First-principles data

Calculations on AsTa (I4_1md) with HSE (remark: doubtful: the step to a band edge, which was taken from another method's bands, may not hold here) yield a theoretical band gap of 0.0 eV.
Calculations on Cd3CoSe4 (Amm2) with optB88-vdW yield a theoretical band gap of 0.2 eV.
Calculations on zinc-blende CHf (F-43m) with HSE06@PBE yield a theoretical band gap of 1.0 eV.
With DFT-LDA, we obtain for HfO8V3 (Pmmm) a theoretical band gap of 0.0 eV.
With HSE, we obtain for α-quartz GeO2(0001) (P3_121) (film 7.5 angstroms in thickness) a theoretical band gap of 4.7 eV. In experiments on bulk GeO2 (hexagonal, quartz type, P3121), the band gap is 6.6 eV.
Calculations on K2TaAsO6 (Fm-3m) with r²SCAN yield a theoretical band gap of 2.7 eV.
Calculations on wurtzite BN(11-20) (film 5.1 angstroms in thickness) with HSE03 yield a theoretical band gap of 5.1 eV. Measurements on bulk BN (hexagonal, P63/mmc) find a band gap of 5.97 eV (bulk).
With DFT-LDA, we obtain for AgCuO2(010) (C2/m) (film 8.5 angstroms in thickness) a theoretical band gap of 0.0 eV.
Calculations on the (11-20) surface of wurtzite ZnS (P63mc) (3.8 Å film) with GGA-PBEsol yield a theoretical band gap of 3.1 eV. Experimentally, bulk ZnS (2H, P63mc) has a band gap of 3.91 eV (2 K, gap at Gamma).
Calculations on an ultrathin sheet of Br3Ge2I with r²SCAN yield a theoretical band gap of 2.4 eV.
With GGA-PBE, we obtain for CdS2Zn(11-20) (R3m) (film 8.0 angstroms in thickness) a theoretical band gap of 2.0 eV.
With HSE06@PBE, we obtain for AlInO3(11-20) (R3c) (film 10.3 angstroms in thickness) a theoretical band gap of 3.4 eV.
With GGA-PBEsol, we obtain for FeRbS2 (C2/c) a theoretical band gap of 0.0 eV.
With GGA-PBE, we obtain for AlN2Sc(010) (Cm) (film 5.1 angstroms in thickness) a theoretical band gap of 1.9 eV.
Calculations on Ga3In2P5(100) (Imm2) (film 4.0 angstroms in thickness) with GGA-PBE yield a theoretical band gap of 1.9 eV. When Ga0.6In0.4P (alloy, F-43m) is measured, the optical gap is 1.85 eV (continuous film 3-3.5 nm thick on GaP(111), ion-implanted and annealed, light absorption edge extrapolation).
With r2SCAN+D3(BJ), we obtain for an ultrathin sheet of SSe5Sn3 (P31m) (1L nanosheet) a theoretical band gap of 1.2 eV. When bulk SSe5Sn3 (alloy, P-3m1) is measured, the optical gap is 1.41 eV (300 K, piezoreflectance).
Calculations on AsBrCoZn (R3m) with DFT-LDA yield a theoretical band gap of 0.0 eV.
With r²SCAN, we obtain for Cd5MgS5Se(10-10) (P31m) (film 12.4 angstroms in thickness) a theoretical band gap of 2.3 eV.
Calculations on GeO4Si(110) (C222_1) (film 15.0 angstroms in thickness) with PBE0@PBE yield a theoretical band gap of 7.0 eV.
Calculations on L12 Fe3Ni(111) (film 8.1 angstroms in thickness) with GGA-PBEsol yield a theoretical band gap of 0.0 eV.
Calculations on As2K4Zn(11-20) (R-3m) (film 11.4 angstroms in thickness) with PBEsol+D3(BJ) yield a theoretical band gap of 0.6 eV.
With PBE+D3(BJ), we obtain for a sheet of GaSe a theoretical band gap of 1.8 eV.
With GLLB-SC, we obtain for rhombohedral GeSe a theoretical band gap of 0.7 eV. In the lab, GeSe (orthorhombic) shows a band gap of 1.2 eV (approximate value).
With SCAN, we obtain for GeMgO6Ti2 (R3) a theoretical band gap of 1.8 eV.